Computed values

Crystal  Symmetry  Case  Functional  Remark  Result  experiment
FeCoNi  P3m1  (11-20)-oriented surface, 3.8 Å film  PW91  -  workfunction 3.97 eV  -
MoSSe  Pm  freestanding sheet, 1 layer  GLLB-SC  -  calculated E_gap 2.30 eV  MoSSe (P3m1): optical gap = 1.68 eV (film, 1 layer, photoluminescence)
TiRu2Al  P4/mmm  -  DFT-PBEsol  -  D(E) averaged from about 0.2 eV below to about 0.2 eV above EF 0.627 states/eV per atom; avg. Fermi velocity vF 3.874 10⁵ m/s  -
In3Ga2AlN6  P3m1  neutral V_N (site 2 of 6), 36-atom cell, from the pure elements  MACE-MPA-0 (machine-learned potential)  -  E_f 0.54 eV  -
B3 aluminum arsenide  -  Sn_As, 1 in 16  DFT-PBEsol  -  cell length a 5.714 Å; average distance from the impurity site to the 4 nearest atoms 2.602 Å; change in average atomic volume 1.746 %  -
TiNiSi2  Pmn21  -  DFT-PBEsol  -  cell length a 3.784 Å; length of lattice vector b 5.433 Å; cell length c 4.940 Å; volumetric mass density 5.321 g/cc; ⟨dNN⟩ 2.399 Å; shortest nearest-neighbor distance 2.344 Å  -
3R-tungsten disulfide  -  freestanding sheet, 3 layers  LDA+SOC  doubtful  electron affinity χ 4.25 eV  -
ZrO2  P42/nmc  -  LAK  -  calculated Eg (direct) 4.822 eV  ZrO2 (tetragonal, P42/nmc): smallest direct gap = 5.87 eV (film, nanostructure, 5 nm layers in Al2O3 nanolaminate, Al2O3 absorption subtracted, optical transmission and reflection)
zinc-blende AlP  F-43m  (110) surface, 3.9 Å film  DFT-HSE06  -  calculated E_gap 3.09 eV  bulk AlP (F-43m): band gap = 2.49 eV (300 K, indirect)
TiTaGe2Si2  C2  (100) surface, 8.5 Å film  WC  -  D(E) averaged from about 0.2 eV below to about 0.2 eV above EF 0.551 states/eV per atom  -
Hg3S2Te  P3m1  (11-20)-oriented surface, 4.4 Å film  DFT-HSE06  -  calculated Eg (direct) 2.022 eV  -
tetragonal BiOBr  P4/nmm  -  PBE+D3(BJ)  -  relative permittivity εr (electronic contribution, averaged over directions) 6.725; isotropically averaged refractive index n(λ → ∞) 2.593; birefringence (ne − no) -0.381  BiOBr (layered BiOBr, P4/nmm): refractive index = 2.2 (nanostructure, at 1550 nm, in the basal plane, spectral ellipsometry)